formula	symmetry	system	functional	ionization potential [eV]	expt.
WHfO4	I41md	(110) slab, 4.8 Å thick	r²SCAN+D3(BJ)-ATM	4.50	-
RhTeCl	C2/m	two-dimensional structure, 1L	r²SCAN+rVV10	5.75	-
anticotunnite Li2O	-	(001) slab, 5.8 Å thick	r2SCAN	3.71	-
AuLiS2	C2/m	(100) slab, 13.4 Å thick	HSEsol	6.46	-
scheelite-type MoCaO4	-	(001) slab, 8.5 Å thick	PBEsol	7.42	-
Hf3TiS5Se3	Cm	sheet, 2 layers	LDA	6.04	-
ZrSnBr6	R-3	(11-20) slab, 17.1 Å thick	r2SCAN	6.83	-
BeZn2SeTe2	P3m1	(11-20) surface, 8.2 Å film	PBEsol	5.44	-
MgRb2ClBr3	Immm	(100) slab, 10.0 Å thick	HSE06	6.35	-
NiGaO3	R-3	(110) surface, 8.0 Å film	PBEsol	6.84	-
SrSnS2	Cm	(010) surface, 11.7 Å film	LDA	4.20	-
Al2InAs3	Pmn21	(100) slab, 8.2 Å thick	HSE06	5.70	-
Zn2SnRb2Te4	C2/m	(010) slab, 4.4 Å thick	PBEsol	4.28	-
Ga5P2As2Sb	C2	(100) slab, 17.9 Å thick	TM	4.82	-
AuTlI6	C2/m	(100) slab, 21.6 Å thick	HLE16	7.25	-
PdRb2H4	P42/mnm	(100) slab, 11.6 Å thick	PBEsol	4.48	-
Mg2ZnO3	P4/nmm	(001) surface, 12.7 Å film	MS1	4.91	-
B2S2O9	C2	two-dimensional structure, 1L	HSE06+D3	11.01	-
CaSn2Te3	P-3m1	(10-10) surface, 7.7 Å film	TASK	4.80	-
TiZr2GeO8	Imm2	(010) slab, 9.9 Å thick	PBEsol	7.17	-
CaSe2O5	C2/c	(001) slab, 10.7 Å thick	HSE06	7.35	-
BeLiAs	P63mc	(11-20) slab, 3.8 Å thick	HSE06	4.22	-
Sn3Zr2S7Se3	Cm	two-dimensional structure, 2-layer slab	r²SCAN+rVV10	6.52	-
InGa4As4Sb	Cm	(010) surface, 4.1 Å film	LDA	5.23	-
PbAt2	P63mc	sheet, 1 layer	HSE06	6.32	-
Ga2In3As2Sb3	R3m	(11-20) slab, 8.8 Å thick	LDA	4.82	-
TiIn2O3	Pnma	(100) slab, 12.0 Å thick	vdW-DF-cx	4.32	-
BaFeTeO6	P312	(11-20) surface, 5.1 Å film	PBEsol	6.42	-
rutile TiO2	P42/mnm	(001) surface, 4.4 Å film	PBEsol	5.38	ionisation energy 7.36 eV (single crystal, (001) face, photoelectron spectroscopy)
SnPbS2	-	film with its surfaces parallel to the (10-10) planes, slab thickness ca. 8 Å, Miller indices {211} in the underlying cubic lattice, Hg substitution at the outermost Pb positions	r2SCAN	4.73	-
SnPb4S3Se2	Cm	(010) slab, 8.4 Å thick	BEEF-vdW	4.77	-
alpha-MgLiN	F-43m	(110) slab, 5.3 Å thick	r2SCAN	4.03	-